First-principles data

With LDA, we obtain for CoFe5 (P-3m1, No. 164) a N(E) within ~0.2 eV of E_F of 1.353 states/eV per atom, a DOS spin polarization near E_F of -42.20 % and a maximum site-projected spin moment of 2.520 Bohr magnetons.

With PBEsol, we obtain for C15 Laves phase Pd2Ba a volumetric mass density of 9.437 g/cm³, a nearest-neighbor distance averaged over all atoms of 2.954 Å, a cell length a of 7.899 Å and an average Ba-site bond length (16 nearest neighbors) of 3.311 Å. Experimentally, Pd2Ba (Fd-3m) has a = 7.967 Å (C15).

Calculations on cubic perovskite BiKO3 (under 2 GPa pressure) with WC yield a calculated energy band gap of 0.00 eV. Experimentally, BiKO3 (phase not stated) at ambient pressure has a band gap of 2.04 eV.

With PW91, we obtain for AlGaNSb (R3m, No. 160) a N(E) within ~0.2 eV of E_F of 0.413 states/eV per atom and a mean Fermi velocity ⟨v_F⟩ of 5.479 10⁵ m/s.

With PBEsol, we obtain for NbZrPb2O6 (P4/mmm, No. 123) (ε_[001] = +3%, uniaxial) an average volume per atom of 13.8 Å3/atom.

Calculations on perovskite PdCaH3 with r²SCAN yield a heat of formation of -0.58 eV atom⁻¹.

Calculations on Ag with LDA yield an average volume per atom of 16.0 Å3/atom. When it is measured, the volume is 17.05 Å³/atom (293 K, diffraction).

Calculations on GaInP2 (P-4m2, No. 115) (lattice parameters set to InGaAs2 values) with PBE (remark: doubtful) yield an elastic modulus C44 of 37.75 GPa, a ν_H of 0.115, a v_L (polycrystal) of 4.388 km/s, a polycrystalline transverse sound velocity of 2.894 km/s and an elastic-constant Debye temperature T_D of 315.8 K.